Crystal	Space group	System	experiment	Method	Remark	Bulk modulus [GPa]
Y2Li2MgSn	P-6m2	-	-	DFT (PBE)	-	42
C14 Laves phase CaLi2	-	constrained to the CaMg2 lattice	-	PET-OMat-S (machine-learned potential)	-	16
Al2Ga2SbBi3	Pm	-	-	MACE-MPA-0 (machine-learned potential)	doubtful: it relaxed to a cell whose proportions differ from the given one's by over 8%	14
B2 LuMg	Pm-3m	-	-	PET-MAD-S 1.6 (machine-learned potential)	-	45
MgBr2 (magnesium dibromide)	R-3m	constrained to the MgCl2 lattice	-	PBE+D3(BJ)	-	55
HfWB	P3m1	-	-	PET-OMat-S (machine-learned potential)	-	186
Zr3N	R-3c	-	-	MACE-MPA-0 (machine-learned potential)	-	135
L12 TiPt3	Pm-3m	-	-	DFT (PBEsol)	-	268
cubic perovskite SrFeO3	Pm-3m	-	bulk modulus 146 GPa	DFT (PBEsol)	-	171
TiCo2NiSi2	Pmc2_1	-	-	PET-OMat-S (machine-learned potential)	-	155
Ta2Nb2Si3Ge	Pm	-	-	PET-OMAD-S (machine-learned potential)	-	172
MgSiCSe	R3m	-	-	MACE-MPA-0 (machine-learned potential)	-	48
SrGaGeH	P3m1	-	-	r2SCAN meta-GGA	-	53
Na2BiNbO6	R3	-	-	DFT (PBEsol)	-	126
LuAlP2	P3m1	-	-	PET-OMAD-S (machine-learned potential)	-	67
HfZrGe2O8	C222	-	-	CHGNet 0.3.0 (machine-learned potential)	-	166
B2NP	P3m1	-	-	DFT (PBE)	-	214
Ge3BrI5	P3m1	-	-	optB88-vdW	-	18
Zn2Cd3S4Te	I-4m2	-	-	DFT (PBEsol)	-	62
ScInAlN3	P3m1	-	-	DFT-LDA	-	227
NbTiO4	P2_1/c	-	-	MACE-MPA-0 (machine-learned potential)	-	191
Ge2Si	I4/mmm	-	-	GFN1-xTB (tight binding)	doubtful: it relaxed to a cell whose proportions differ from the given one's by over 8%	43
Eu3FeO	Pm-3m	-	-	SevenNet-0 (machine-learned potential)	-	43
zinc blende SiGe	-	-	-	AM05	-	80